First-principles data

At the rev-vdW-DF2 level, rhombohedral CsSr4 (R-3m) (remark: without LO-TO splitting) shows a highest optical phonon frequency at Γ of 92 cm^-1.
At the MACE-MPA-0 (machine-learned potential) level, tetragonal WZrS4 (I-4) shows a polycrystalline shear modulus in the Voigt-Reuss-Hill approximation of 3.83 GPa, an aggregate Young's modulus Y (VRH) of 10.83 GPa, an elastic tensor component C11 of 26.87 GPa, an elastic tensor component C12 of 15.90 GPa, an elastic tensor component C13 of 18.31 GPa and an elastic tensor component C33 of 27.86 GPa.
At the PBE level, orthorhombic PdAg5Sn2 (Pmm2) (+3% biaxial strain in (100), no Poisson relaxation) shows an average in-plane stress (tensile positive) of 4.598 GPa.
According to Tersoff (force field), trigonal ordered Si0.5Ge0.5 (P3m1) (-1% axial strain in the [0001] direction) (remark: without LO-TO splitting) has a highest optical phonon frequency at Γ of 512 cm^-1. As measured, Si0.5Ge0.5 (diamond-type random alloy, Fd-3m) has a highest zone-centre phonon of 490 cm⁻¹ (film, 300 K, Raman scattering).
At the LDA level, a sheet of HfZrSe4 (+3% uniaxial strain along a shortest lattice vector, other dimensions held) shows an electron affinity (EA) of 5.35 eV.
According to optB88-vdW, Co (Fm-3m) has a density of states N(E) averaged over approximately EF ± 0.2 eV of 1.144 states/eV per atom, a ⟨vF⟩ of 3.725 10⁵ m/s, a spin polarization near the Fermi level of -73.15 % and a largest on-site spin moment of 1.594 Bohr magnetons. In experiments on Co (cubic close-packed (fcc), nanocrystalline, Fm-3m), the ordered moment is 1.8 μB (film, 21.6 nm, for Co, 300 K, SQUID magnetometry).
At the revTPSS level, orthorhombic Ni2OSBr2 (Pmm2) shows a density of states N(E) averaged over approximately EF ± 0.2 eV of 0.403 states/eV per atom, a spin polarization near the Fermi level of 19.28 % and a largest on-site spin moment of 0.597 Bohr magnetons.
According to LDA, tetragonal Sr2LuNbO6 (P4/mmm) has a cell volume per atom of 13.6 Å^3/atom.
According to PBEsol, a nanosheet of H2MnO2 (under an in-plane biaxial strain of -1%) has an electron affinity (EA) of 1.69 eV.
According to PBEsol, Sc3InN4 (Cmmm) has a lowest q = 0 optical phonon frequency ν_opt (minus sign if imaginary) of 136.1 cm^-1.
According to SCAN, hexagonal SbVSe4 (P-6m2) (AFM stacking of FM (10-10) layers) has a magnetic moment of 0.00 Bohr magnetons per atom.
According to PBEsol, rutile TiO2 (P42/mnm) (+5.4% shear strain between [110] and [001]) has a hole effective mass (harmonic mean over directions) of 3.446 m0, a strain energy Es of 11.14 meV per atom and a shear stress of 6.411 GPa. In the lab, unstrained TiO2 (anatase, I41/amd) shows a hole mass of 0.8 m_e (298 K).
At the PBEsol level, CdCoO2 (R-3m) (-2.4% biaxial strain in the (11-20) plane) shows a density of states N(E) averaged over approximately EF ± 0.2 eV of 0.885 states/eV per atom, a ⟨vF⟩ of 0.902 10⁵ m/s, a spin polarization near the Fermi level of -97.37 %, a largest on-site spin moment of 2.450 Bohr magnetons, a strain energy Es of 3.522 meV per atom and an average in-plane stress (tensile positive) of -2.330 GPa.
According to PBE+D3(BJ), W3MoSe8 (Imm2) has a computed minimum vertical band gap of 1.179 eV.
According to r2SCAN+rVV10, Mg3ZnSe4 (Cmmm) has a cell volume per atom of 19.8 Å^3/atom.
At the PBEsol+U level, SrCaAl2O6 (P4/mmm) shows a density of states N(E) averaged over approximately EF ± 0.2 eV of 0.639 states/eV per atom.